Na5HCl4 [R-3m], (11-20) facet, 7.8 Å thick | PBEsol+D3 | ionization potential 4.64 eV
Pd4Te (palladium telluride) [P-42_1c], (110) facet, 7.6 Å thick | HISS | work function 4.72 eV
AlN (aluminum nitride) [R3m], C_N center (site 2 of 5), site fraction 1/35 | GGA-PBEsol | net μ_spin per cell 1.002 Bohr magnetons | largest single-site spin moment (m_max) 0.271 Bohr magnetons
Mg-Au compound Mg7Au [Fm-3m] | LDA (remark: doubtful) | density of states within about 0.4 eV of the Fermi energy 0.479 states/eV per atom
Cr3NAs [I4/mcm] | HSE (remark: doubtful) | volume 11.8 Å³/atom [experiment: volume = 11.59 Å³/atom (diffraction)]
NbNi4P2 (niobium nickel phosphide) [P4_2/mnm] | MACE-MPA-0 (machine-learned potential) | volume 11.9 Å³/atom
NbW2S4Te2 [Cm], 2D slab, 1L nanosheet | rVV10 | work function 5.42 eV
ZrPbO4 [I41md], (110) surface, 7.4 Å film | HSE | ionization potential 8.54 eV
InGa2AlO6 (indium gallium aluminum oxide) [C2/c], (001) facet, 10.4 Å thick | HSE | average nearest-neighbor distance 1.839 Å | film thickness measured between the outermost atomic centers 9.697 Å | smallest interatomic separation 1.730 Å
Cs2SrSn2Se4 (cesium strontium tin selenide) [C2/m], V_Se^0 center (7-fold site), cell size N_atoms = 27 | HSE | theoretical largest eigenvalue gap in the neighborhood of the Fermi level 1.137 eV | theoretical HOMO-LUMO gap 1.137 eV
Mn-Co-Ga compound MnCoGa [I4mm] | r²SCAN | total magnetic moment per atom 1.67 μ_B/atom
La2Ir2Pt2P3 (lanthanum iridium platinum phosphide) [I-4m2] | GGA-PBEsol | volume 17.9 Å³/atom
Pt5S5Se4Te [P3m1], V_Pt^0 center (site 5 of 5), cell size N_atoms = 45 | HSE06+D3(BJ) | density of states within about 0.4 eV of the Fermi energy 0.215 states/eV per atom
CaAuAl2 [Cmcm], (001) surface, 10.5 Å film | HSEsol (remark: doubtful: it includes the strain energy of another functional's geometry) | surface formation energy 1.49 J m-2
IrCoGa2 [Fm-3m] | r²SCAN | density of states within about 0.4 eV of the Fermi energy 0.394 states/eV per atom | degree of spin polarisation around EF 12.42 % | largest single-site spin moment (m_max) 1.135 Bohr magnetons
BiCrS3 [P-1], Ti substituting for Bi, 1 in 6 | r²SCAN+rVV10 | unit cell dimension a 3.667 Å | unit cell dimension b 6.495 Å | cell length c 8.968 Å | ⟨d⟩ from the doped site to its 3 NNs 2.408 Å | relative change in mean atomic volume -2.519 %